Simulation summary

r2SCAN+rVV10 gives monoclinic Bi₂Se₃ in C2/m a calculated electronic band gap of 0.60 eV. Measurements on Bi2Se3 (R-3m) find an optical gap of 0.29 eV (295 K, onset of interband absorption in infrared transmittance). r2SCAN+rVV10 gives RbAgSn3 in I4mm a magnetization M of 0.00 Bohr magnetons per atom. DFT-r2SCAN predicts that the (10-12) surface of V2GaN in P63/mmc has a work function Φ of 3.80 eV. the study of adsorption in HSE06 (starting from r2SCAN's structures) predicts that the (011̄2) facet of rhombohedral MgZr(BO₃)₂ in R3̄ (slab: large) has an E_ads of OH (HSE06) of 2.26 eV. DFT-r2SCAN gives C15 ZrCo2 in Fd-3m a B_0 of 165 GPa. Experimentally, it has a bulk modulus of 153 GPa. DFT-r2SCAN predicts that tetragonal SrMn₂P₂ in I4/mmm has a B_0 of 56 GPa. the study of adsorption in the RPA (on RPBE's orbitals and structures) predicts that the (101̄4) facet of rhombohedral ZrNbC₂ in R3̄m (sites: 2) has an E_top − E_other for CO (RPA, most favorable other site) of 0.01 eV. DD-RSH-CAM predicts that tetragonal GeTe₂ in I4̄2d has a calculated E_g (DD-RSH-CAM) of 0.85 eV. As measured, GeTe2 (phase not stated) has an optical gap of 0.82 eV (film, annealed at 100 °C, partly crystallised, Tauc plot). DFT-HSE06 gives monoclinic Cs₃ScSe₃ in P2₁/c a calculated electronic band gap of 3.22 eV. DFT-HSE06 predicts that Ba3SiO in Pnma has a calculated electronic band gap of 0.69 eV. When it is measured, the band gap is 0.62 eV (orthorhombic inverse perovskite, ceramic, 300 K, diffuse reflectance). r2SCAN+rVV10 gives the (101̄4) facet of rhombohedral BaCaTe₂ in R3̄m a surface energy σ of 0.41 J/m². DFT-r2SCAN predicts that the (111) facet of Cr3Si-type Mo₃Si has a surface energy σ of 3.04 J/m². DFT-HSE06 predicts that monoclinic AlNbO₄ has an electron complexity factor (HSE06) of 3.5, a HSE06 electron effective mass along the lightest direction of 0.65 mₑ, a minimum same-k energy spacing from the lowest conduction band to the next near the conduction band minimum in HSE06 of 0.38 eV, an assured HSE06 conduction-band complexity factor of 2.6, an assured electron DOS mass m_de calculated with the HSE06 hybrid functional of 2.39 mₑ and a minimum vertical separation between the two lowest conduction bands near the CBM (HSE06, up to 5 eV) of 0.38 eV. DFT-r2SCAN predicts that a neutral V_N center in tetragonal SrBe₂N₂ in I4/mcm (under nitrogen-rich conditions) has a defect formation enthalpy ΔH_f of 4.95 eV. revTPSS predicts that MoRu3 in P-6m2 has a cell volume per atom of 13.9 Å^3/atom. r2SCAN+rVV10 predicts that IrF3 in R-3c has an E_f of -1.56 eV atom⁻¹. As measured, it has a formation enthalpy of -1.312 eV/atom (0 K). r2SCAN+rVV10 predicts that clinoenstatite-type MgGeO₃ has a cell volume per atom of 10.8 Å^3/atom. As measured, MgGeO3 (C2/c) has a volume of 10.88 Å³/atom (293 K, diffraction). DFT-HSE06 gives monoclinic Ga₈O₅(BO₄)(BO₃)₃ in Cm a magnetization M of 0.00 Bohr magnetons per atom. DFT-r2SCAN gives 2H-LiTaS₂ a cell volume per atom of 15.7 Å^3/atom. DFT-r2SCAN predicts that hexagonal FeGa in P6/mmm has an E_f of -0.12 eV atom⁻¹. DFT-r2SCAN gives huntite-type YAl₃(BO₃)₄ a calculated electronic band gap of 6.10 eV. In experiments on it, the optical gap is 7.29 eV (vacuum-ultraviolet transmission cutoff). r2SCANh gives rock-salt CoO in Fm3̄m a calculated E_g^dir of 3.22 eV, a mass per unit volume of 6.55 g/cm3 and an energy above the convex hull of competing phases of 9 meV/atom. Experiment gives it a density of 6.433 g/cm³ (rock salt, 300 K, X-ray density). DFT-r2SCAN gives hexagonal SmNiIn in P6̄2m a cell volume per atom of 20.8 Å^3/atom. HSE06, as a correction to r2SCAN+rVV10 gives the (010) facet of orthorhombic LaAg(CO₃)₂ in Pmc2₁ a HSE06 ionization potential of the most stable surface of 5.65 eV and a depth of the HSE06 conduction band minimum below the vacuum level of 1.37 eV.